Computed values

AlIn2Sc2N5 (space group No. 160), neutral V_Al defect, periodic cell with 40 atoms by DFT (PBEsol) (remark: doubtful) -> total magnetic moment per cell 0.002 μ_B, maximum local spin moment 0.001 μ_B
In5P2As2Sb (space group No. 119) by PET-MAD-S 1.6 (machine-learned potential) -> frequency of the lowest Γ-point optical mode (negative values denote imaginary frequencies) 40.05 1/cm
Al2CoIr (space group No. 123), (110)-oriented surface, 8.3 Å slab by MACE-MPA-0 (machine-learned potential) -> surface formation energy 1.99 J m-2
AlCu2Ag2 (space group No. 160), (11-20)-oriented surface, 8.4 Å slab by DFT (PBE) (remark: doubtful: it includes the strain energy of another functional's geometry) -> surface formation energy 0.94 J m-2
TlNi2S2 (space group No. 139), (101)-oriented surface, 3.6 Å slab by r2SCAN meta-GGA -> work function 4.63 eV
AgNaTe (space group No. 129), neutral V_Na defect, 24-atom supercell, referenced to the pure elements by SevenNet-l3i5 (machine-learned potential) -> formation energy E_f 1.55 eV
MoNbSe2Te2 (space group No. 187), neutral V_Nb defect, periodic cell with 24 atoms by r2SCAN meta-GGA -> N(E) within ~0.4 eV of EF 0.451 states/eV per atom
Chevrel-phase lanthanum molybdenum sulfide, neutral V_Mo defect, 30-atom supercell, referenced to the pure elements by SevenNet-l3i5 (machine-learned potential) -> formation energy E_f 2.06 eV
NbSiC2 (space group No. 156), neutral Si_Nb defect, 36-atom supercell, referenced to the pure elements by MACE-MPA-0 (machine-learned potential) -> formation energy E_f 0.00 eV
ZnMgO2 (space group No. 156), Mn_Zn defect, 1-in-9 doping, with +3% equibiaxial strain parallel to (0001) by DFT (PBEsol) -> a-axis length 3.365 Å, c-axis lattice parameter 4.921 Å, avg. dopant–NN distance (4 neighbors) 2.040 Å, atomic volume change ΔΩ/Ω0 0.389 %
zinc-blende ZnSe (space group No. 216), (110)-oriented surface, 6.0 Å slab by DFT (PBEsol) -> EA 3.74 eV [experiment: electron affinity 4.12 eV ((110) face, photoemission ionisation energy minus band gap)]
BeZnO2 (space group P3m1), Li substituting for Zn, 1 in 9 by DFT (PBE) -> a-axis length 2.945 Å, c-axis lattice parameter 5.009 Å, avg. dopant–NN distance (4 neighbors) 1.898 Å, atomic volume change ΔΩ/Ω0 -1.859 %